Calculated properties

We ran PBE on trigonal MgZn$_2$Te$_3$(11$\bar{2}$0) [P3m1, no. 156] (slab thickness = 8.9 Å) and found that its ionization energy is 5.43 eV.
We ran PBE on hexagonal ordered Sr$_{0.5}$Ca$_{0.5}$O(11$\bar{2}$0) [P$\bar{6}$m2, no. 187] (slab thickness = 6.8 Å) and found that its ionization energy is 2.12 eV.
When an atomically thin sheet of monoclinic Mo$_3$S$_4$SeTe [Cm, no. 8] (number of layers: 3) is calculated with PBEsol (remark: doubtful), the ionization energy is 4.36 eV.
When an atomically thin sheet of monoclinic ZrTiSnSe$_6$ [Cm, no. 8] (number of layers: 1) is calculated with PBE+D3(BJ), the ionization energy is 5.57 eV.
We ran r²SCAN on the (111) surface of Mg2Pb [Fm-3m] (15.9 Å film) and found that its ionization energy is 3.33 eV.
When orthorhombic Ti$_2$N$_2$O(0 1 0) [Cmc2$_1$, no. 36] (slab thickness = 9.0 Å) is calculated with LDA, the ionization energy is 4.93 eV.
We ran PBEsol on orthorhombic Na$_2$Au$_2$TeSe(0 1 0) [Amm2, no. 38] (slab thickness = 9.3 Å) and found that its ionization energy is 5.20 eV.
When an atomically thin sheet of monoclinic BiSbSeTe$_2$ [C2/m, no. 12] (number of layers: 1) is calculated with LDA, the ionization energy is 5.37 eV.
We ran PBEsol on vacancy-ordered double perovskite rubidium hexaiodoplatinate(1 1 1) (slab thickness = 19.3 Å) and found that its ionization energy is 5.38 eV.
When 9R-zinc sulfide(11$\bar{2}$0) (slab thickness = 7.7 Å) is calculated with HSE06, the ionization energy is 6.91 eV. When ZnS (phase not stated) is measured, the ionisation energy is 7.5 eV (photothreshold).
We ran r2SCAN+D3(BJ) on a (100) film of InGaAlAs3 (about 8 Å thick ({100} on the underlying tetragonal axes)) and found that its ionization energy is 5.26 eV.
We ran LDA on a sheet of orthorhombic GeS [Pnma] (2 layers) and found that its ionization energy is 5.38 eV. In the lab, GeS (orthorhombic (GeS-type, Pnma)) shows an ionisation energy of 5.7 eV (photoemission).
When a (100) film of Ga2O3 (about 12 Å thick, with In for the outermost Ga) is calculated with RPBE+D3, the ionization energy is 6.58 eV.
We ran PBEsol on trigonal ordered In$_{0.5}$Al$_{0.5}$N(11$\bar{2}$0) [P3m1, no. 156] (slab thickness = 9.9 Å) and found that its ionization energy is 5.34 eV.
We ran optB86b-vdW on the (1 0 1) surface plane of reidite (zirconium silicate) (slab thickness = 12.9 Å) and found that its ionization energy is 6.04 eV.
When trigonal Cs$_2$PtC$_2$(11$\bar{2}$0) [P$\bar{3}$m1, no. 164] (slab thickness = 11.2 Å) is calculated with PBE, the ionization energy is 1.98 eV.
When cubic cadmium oxide(1 1 0) [F$\bar{4}$3m, no. 216] (slab thickness = 9.0 Å) is calculated with PBEsol, the ionization energy is 5.76 eV.
When tetragonal CaLaAlO$_4$(1 0 0) [I4mm, no. 107] (slab thickness = 7.4 Å) is calculated with PBEsol, the ionization energy is 4.62 eV.
We ran PBE on rhombohedral Cd$_3$HgSeTe$_3$(11$\bar{2}$0) [R3m, no. 160] (slab thickness = 4.5 Å) and found that its ionization energy is 5.26 eV.
We ran LDA on orthorhombic SnSi$_2$Ge$_3$(0 1 0) [Imm2, no. 44] (H-terminated 6.1 Å slab) and found that its ionization energy is 4.12 eV.
When orthorhombic calcium chloride(0 0 1) [Pnnm, no. 58] (slab thickness = 10.3 Å) is calculated with HSE06, the ionization energy is 7.69 eV.
When trigonal ordered In$_{0.5}$Ga$_{0.5}$N(11$\bar{2}$0) [P3m1, no. 156] (slab thickness = 6.7 Å) is calculated with LDA, the ionization energy is 5.87 eV.
We ran r²SCAN on trigonal CdHgSeTe(11$\bar{2}$0) [P3m1, no. 156] (slab thickness = 8.8 Å) and found that its ionization energy is 5.63 eV.
When an atomically thin sheet of In$_2$Sb$_4$Se$_6$Te$_3$ is calculated with HSE06@PBE, the ionization energy is 5.63 eV.